Simulation summary

Zn8S7Se (P3m1), Li-for-Zn substitution (Li_Zn) (site 4 of 8), 12.5% Li doping by PBEsol+U (remark: doubtful) → net μ_spin per cell 0.250 μ_B, highest spin magnetic moment among all atomic sites 0.143 μ_B
alpha-quartz SiO2, (0001) surface, 11.0 Å thick film by HSE06@PBE → theoretical energy band gap 5.55 eV [expt.: bulk SiO2 (quartz, P3121): band gap = 9.0 eV (approximate)]
Ag, (0001) surface slab, ≈12 Å thick, Ag → Cu substitution at the outermost Ag sites by PBEsol → work function 4.60 eV
LiAlSi (P4/nmm), neutral Li antisite on the Si site (Li_Si), 24-atom cell, chemical potentials of the pure elements by PBEsol → ΔE_f 0.71 eV
SrTiO3 (Amm2) by MACE-MPA-0 (machine-learned potential) → atomic volume 12.4 A^3/atom [expt.: SrTiO3 (Pm-3m): volume = 11.91 Å³/atom (diffraction)]
Fe5PtNi4 (Pmmm), (110) surface, 4.2 Å thick film by PBE → density of states N(E) averaged over approximately E_F ± 0.2 eV 1.065 states/eV per atom, spin polarisation in the vicinity of the Fermi level -68.62 %, highest spin magnetic moment among all atomic sites 2.877 μ_B
WPt (Pmma), (001) surface, 15.0 Å thick film by r2SCAN → work function 5.21 eV
Y2Sc2InN5 (I4/mmm), C-for-N substitution (C_N) (next to 1 In, 4 Sc and 1 Y), 10% C doping by PBEsol → unit cell dimension a 3.342 Å, cell length c 23.17 Å, average distance from the impurity site to the 6 nearest atoms 2.342 Å, per-atom volume change ΔV/V_0 0.943 %
MgZnO2 (P3m1), neutral vacant Mg site (Va_Mg) (site 1 of 3), periodic cell with 36 atoms by PBEsol (remark: doubtful: the moment doesn't fit the electron count, so bands are partly filled on this k-mesh) → theoretical largest spacing between adjacent energy levels near the Fermi level 1.655 eV, theoretical gap between the highest occupied and lowest unoccupied levels 0.000 eV [expt.: Mg0.5Zn0.5O (alloy): band gap = 4.5 eV (film, metastable solid solution)]
chalcopyrite ZnSnP2 (I-42d), (110) surface, 4.0 Å thick film by rev-vdW-DF2 (remark: doubtful: it includes the strain energy of another functional's geometry) → γ_surf 0.73 J m-2
FeCoB2 (P21/m), (010) surface, 4.5 Å film by PBE → total magnetic moment per atom 0.30 Bohr magnetons per atom
Mn2Cu3 (C2/m), (100) surface, 3.7 Å film by PBE → total magnetic moment per atom 1.70 Bohr magnetons per atom
Sm-type Li by WC → density of states N(E) averaged over approximately E_F ± 0.4 eV 0.468 states/eV per atom
CoNiB2 (Pmc21) by PET-OMat-S (machine-learned potential) → shear modulus (VRH average) 119.3 GPa, modulus of elasticity (Hill average) 313.1 GPa
vacancy-ordered double perovskite Cs2SnCl6 (Fm-3m), (110) surface, 7.3 Å thick film by r2SCAN → mean nearest-neighbour (NN) spacing 2.697 Å, separation of the film's two opposite outermost atomic planes 7.001 Å, closest atom–atom distance 2.423 Å
TiSnSe4, 2D form by r2SCAN → work function 5.86 eV